Calculations on rhombohedral InGa3O6 [R3] with DFT-LDA yield a computed widest gap near the Fermi level of 2.009 eV and a computed gap between filled and empty levels of 2.009 eV. In experiments on (In0.25Ga0.75)2O3 (alloy), the band gap is 4.55 eV (film).

With HSE06@PBE, we obtain for monoclinic Mg2CdZn3O6 [Cm] a computed widest gap near the Fermi level of 2.413 eV and a computed gap between filled and empty levels of 2.413 eV.

With PBE0@PBE, we obtain for a neutral sulfur-on-selenium antisite (next to 2 Pd and 1 Se) in triclinic PtPdSe2S2 [P-1] (24-atom supercell) (remark: doubtful: the k-points may have missed a band edge, or a crossing of bands) a computed widest gap near the Fermi level of 1.626 eV and a computed gap between filled and empty levels of 1.626 eV.

Calculations on antimony on the tin site in orthorhombic SnSiO4 [C222_1] (on 1 of 4 sublattice sites) with AM05 yield a computed widest gap near the Fermi level of 1.407 eV and a computed gap between filled and empty levels of 0.407 eV.

With HSE06@PBE, we obtain for rock-salt LiCl [Fm-3m] a computed widest gap near the Fermi level of 7.833 eV and a computed gap between filled and empty levels of 7.833 eV. Experiment gives it a band gap of 9.4 eV.

Calculations on monoclinic scandium aluminate [C2/m] with DFT (PBE) yield a computed widest gap near the Fermi level of 4.024 eV and a computed gap between filled and empty levels of 4.024 eV.

With LAK, we obtain for a neutral Sc-on-Al antisite (site 1 of 2) in Sc5Al3N8 [Cmm2] (32-atom cell) a computed widest gap near the Fermi level of 1.048 eV and a computed gap between filled and empty levels of 1.048 eV.

With hybrid DFT (HSE06), we obtain for trigonal PbSiC2 [P3m1] a computed widest gap near the Fermi level of 1.177 eV and a computed gap between filled and empty levels of 1.177 eV.

Calculations on rhombohedral LuAP [R32] with HSE06@PBE yield a computed widest gap near the Fermi level of 6.370 eV and a computed gap between filled and empty levels of 6.370 eV.

Calculations on a neutral selenium vacancy in hexagonal cadmium selenide (36-atom supercell) with LAK yield a computed widest gap near the Fermi level of 1.818 eV and a computed gap between filled and empty levels of 1.818 eV. In experiments on undoped CdSe (hexagonal, P63mc), the band gap is 1.8 eV.

Calculations on a neutral O vacancy (site 3 of 10) in Ta3NbO10 [Pm] (28-atom cell) with PBEsol0 yield a computed widest gap near the Fermi level of 3.491 eV and a computed gap between filled and empty levels of 1.294 eV.

Calculations on rutile germania [P4_2/mnm] ((001) biaxial strain, ε∥ = -0.5%) with PBEsol+D3(BJ) yield a computed widest gap near the Fermi level of 1.377 eV and a computed gap between filled and empty levels of 1.377 eV. As measured, unstrained GeO2 (rutile, P42/mnm) has a band gap of 4.68 eV.

With DFT (PBE), we obtain for orthorhombic titania [Pnma] a computed widest gap near the Fermi level of 2.921 eV and a computed gap between filled and empty levels of 2.921 eV. Measurements on TiO2 (phase not stated) find a band gap of 3.0 eV (298 K).

With HSE03, we obtain for a neutral O vacancy (site 1 of 2) in KTaO3 [P4/mmm] (under -1% of biaxial strain in the (001) plane, 30-atom cell) a computed widest gap near the Fermi level of 2.812 eV and a computed gap between filled and empty levels of 0.000 eV. Experiment gives KTaO3 (Pm-3m) a band gap of 3.5 eV (n-type).

Calculations on sulfur on the iodine site (next to 6 Na) in cubic KNa3I4 [Pm-3m] (on 1 of 16 sublattice sites) with optB88-vdW yield a computed widest gap near the Fermi level of 3.489 eV and a computed gap between filled and empty levels of 0.000 eV.

With optB88-vdW, we obtain for antimony on the tellurium site (site 3 of 4) in monoclinic Cd5SeTe4 [Cm] (on 1 of 12 sublattice sites) a computed widest gap near the Fermi level of 0.270 eV and a computed gap between filled and empty levels of 0.000 eV. In the lab, undoped Cd5SeTe4 (alloy, F-43m) shows a band gap of 1.43 eV (photoluminescence).

With r2SCAN+rVV10, we obtain for bismuth on the tin site in dolomite-type SrB2SnO6 (on 1 of 4 sublattice sites) a computed widest gap near the Fermi level of 2.973 eV and a computed gap between filled and empty levels of 0.389 eV.

Calculations on gold on the platinum site in tetragonal rubidium tetrachloroplatinate [P4/mmm] (on 1 of 4 sublattice sites) with DFT (r2SCAN) yield a computed widest gap near the Fermi level of 0.907 eV and a computed gap between filled and empty levels of 0.744 eV.

With DFT (r2SCAN), we obtain for a neutral Y vacancy (site 1 of 2) in Y2TaNbO8 [C2] (24-atom cell) (remark: doubtful: the cell, or its vacuum, may be too small for this result) a computed widest gap near the Fermi level of 2.572 eV and a computed gap between filled and empty levels of 0.236 eV.

Calculations on orthorhombic HfZr3O8 [Pmm2] with DFT (PBEsol) yield a computed widest gap near the Fermi level of 4.056 eV and a computed gap between filled and empty levels of 4.056 eV.

With PBE+D3(BJ), we obtain for orthorhombic MgInAlO4 [Imma] a computed widest gap near the Fermi level of 2.663 eV and a computed gap between filled and empty levels of 2.663 eV.

Calculations on rhombohedral Ca2SiCO6 [R32] with HSE06@PBE yield a computed widest gap near the Fermi level of 5.757 eV and a computed gap between filled and empty levels of 5.757 eV.

Calculations on a 2D slab of BiSbSeTe2 with DFT (PBEsol) yield a computed widest gap near the Fermi level of 0.670 eV and a computed gap between filled and empty levels of 0.670 eV.

Calculations on monoclinic LiPSe2 [Cc] (with +2.4% equibiaxial strain parallel to (100) in the ordered crystal's frame) with revPBE yield a computed widest gap near the Fermi level of 1.103 eV and a computed gap between filled and empty levels of 1.103 eV.

With SCAN, we obtain for dolomite-type BaB2TiO6 a computed widest gap near the Fermi level of 2.982 eV and a computed gap between filled and empty levels of 2.982 eV.

Calculations on a neutral carbon-on-silicon antisite in orthorhombic SnSi2C3 [Imm2] (30-atom supercell) with DFT (PBE) yield a computed widest gap near the Fermi level of 1.040 eV and a computed gap between filled and empty levels of 1.040 eV.

Calculations on SnO2 [Pbca] with HSE06+D3(BJ)-ATM yield a computed widest gap near the Fermi level of 2.992 eV and a computed gap between filled and empty levels of 2.992 eV. When SnO2 (rutile, P42/mnm) is measured, the band gap is 3.5 eV.

Calculations on aluminum on the silicon site in tetragonal GeSiO4 [P-42_1m] (on 1 of 4 sublattice sites) with DFT (PBEsol) yield a computed widest gap near the Fermi level of 2.593 eV and a computed gap between filled and empty levels of 0.000 eV.

With DFT (PBEsol), we obtain for a neutral barium vacancy in tetragonal BTO (30-atom supercell) (remark: doubtful: the moment doesn't fit the electron count, so bands are partly filled on this k-mesh) a computed widest gap near the Fermi level of 2.040 eV and a computed gap between filled and empty levels of 0.000 eV. In experiments on undoped BaTiO3 (P4mm), the band gap is 3.2 eV.

With HSE06@PBE, we obtain for silver on the germanium site in monoclinic Si2GeO6 [C2] (on 1 of 4 sublattice sites) a computed widest gap near the Fermi level of 3.612 eV, a computed gap between filled and empty levels of 0.811 eV, a net spin moment of the cell of 1 μB and a largest spin moment on one atom of 0.186 μB.

Calculations on tin on the bismuth site in rhombohedral Zr2Rh2BiSb [R3m] (on 1 of 4 sublattice sites) with DFT (r2SCAN) yield a computed widest gap near the Fermi level of 1.143 eV and a computed gap between filled and empty levels of 0.000 eV.

Calculations on a neutral lanthanum-on-yttrium antisite in rhombohedral lanthanum yttrium oxide [R32] (40-atom supercell) with hybrid DFT (HSE06) yield a computed widest gap near the Fermi level of 5.381 eV and a computed gap between filled and empty levels of 5.381 eV.